formula & symmetry & case & method & remark & result & observed \\
\hline
magnesium zinc oxide (MgZnO$_2$) & #166 & neutral Zn vacancy defect (VZn), biaxially strained by -1.6% in the (0001) plane ({111} in cubic notation), cell of 28 atoms & HSE06 & doubtful & cell spin magnetic moment 1.997 Bohr magnetons & - \\
WGe$_2$SiO$_8$ & #35 & neutral O vacancy defect (VO) (site 3 of 4), pure-element reservoirs, 24-atom supercell & r²SCAN & - & E$_{form}$ 4.99 eV & - \\
(001)-oriented rock salt barium monosulfide surface & - & 9.6 Å thick film & PBE & - & ionisation energy 4.23 eV & BaS (cubic, Fm-3m): ionisation energy 4.9 eV (298 K, photoelectric threshold) \\
Pb$_3$SiGe$_2$Cl$_{18}$ & #155 & - & MACE-MPA-0+D3(BJ) (machine-learned potential) & - & volume 31.4 Å³/atom & - \\
InGaPAs & R3m & neutral H interstitial, under -0.75% of biaxial strain in the (0001) plane (on the ordered crystal's own axes), 28-atom cell, from the pure elements & PET-OMat-S (machine-learned potential) & - & E$_{form}$ 1.09 eV & - \\
hafnium tantalum carbide (Hf$_2$Ta$_3$C$_5$) & #71 & neutral antisite Ta on the Hf sublattice (TaHf), 30 atoms per supercell & r2SCAN+SOC & - & average DOS within approximately ±0.4 eV of the Fermi level 0.264 states/eV per atom & - \\
TaS$_2$ (tantalum disulphide) & #166 & two-dimensional structure, 3-layer & PBE & - & average DOS within approximately ±0.2 eV of the Fermi level 0.480 states/eV per atom & - \\
ScIn2AlO6 & R3 & neutral Li interstitial, 40-atom cell, from the pure elements & PBEsol & - & E$_{form}$ 0.06 eV & - \\
Al$_6$P$_2$NAs$_3$ & #157 & - & SCAN & - & directional harmonic mean hole mass ⟨1/m$_h$*⟩⁻¹ 0.342 m₀; mixing energy relative to Al$_2$PAs and Al$_2$NAs in the P3m1 structure -40.70 meV per atom & - \\
(0001)-oriented beta-trigermanium tetranitride surface & - & 4.7 Å thick film & HSE06@PBE & - & electron affinity χ 5.60 eV & - \\
PdSe$_2$ (palladium diselenide) & #61 & neutral Se vacancy defect (VSe), supercell size: 24 atoms, chemical potential limit: Se-rich & rev-vdW-DF2 & doubtful: it includes the strain energy of another functional's geometry & E$_{form}$ 0.95 eV & - \\
ScTaO$_4$ (scandium orthotantalate) & #119 & (100) surface, 7.8 Å thick film & SevenNet-l3i5+D3(BJ) (machine-learned potential) & - & γ$_{surf}$ 1.01 J m⁻² & - \\
(010)-oriented ferroelectric sodium nitrite surface & - & 10.8 Å thick film & PBE & - & calculated direct gap E$_g$,dir 2.009 eV & bulk NaNO2 (Imm2): optical gap 3.22 eV (77 K, optical absorption onset) \\
(110)-oriented B1 magnesium monoxide surface & - & 6.0 Å thick film & HSE06@PBE & - & ionisation energy 6.09 eV & MgO (Fm-3m): ionisation energy 6.7 eV (MIES) \\
NaTiAsCl & R3m & (11-20) surface, 3.5 Å film & LDA & - & γ$_{surf}$ 0.51 J m⁻² & - \\
GeSi4C & Imm2 & (010) surface, 3.6 Å film & PET-OMAD-S (machine-learned potential) & - & γ$_{surf}$ 1.08 J m⁻² & - \\
SbScSe2Te & R3m & sheet, 3 layers & r2SCAN+rVV10 & doubtful & work function 3.77 eV & - \\
Rb3As5O9 & P31m & neutral Rb vacancy, 34-atom cell, from the pure elements & PBE+D4 & doubtful: it includes the strain energy of another functional's geometry & E$_{form}$ 4.27 eV & - \\
Sn$_2$Ge$_3$Si$_3$ & #156 & Al at the Si position (AlSi) (site 3 of 3), 16.7% Al substitution & r²SCAN & - & average DOS within approximately ±0.4 eV of the Fermi level 0.102 states/eV per atom & - \\
hafnium zirconium carbide (HfZrC$_2$) & #166 & (10$\bar{1}$0) surface, 5.7 Å thick film & PBE & - & average DOS within approximately ±0.2 eV of the Fermi level 0.621 states/eV per atom & - \\
Ba$_2$GeSe$_2$S$_2$ & #11 & - & PBEsol & - & volume 28.1 Å³/atom & - \\
SbVTe$_4$ & - & two-dimensional structure & HSE06 & - & largest local spin magnetic moment μ$_{spin}$ 1.787 Bohr magnetons & - \\
HfNbAlC & P-3m1 & (10-10) surface, 5.5 Å film & PBE & - & work function 4.24 eV & - \\
(110)-oriented chalcopyrite zinc silicon diphosphide surface & #122 & 3.8 Å thick film & LDA & - & electron affinity χ 4.54 eV & - \\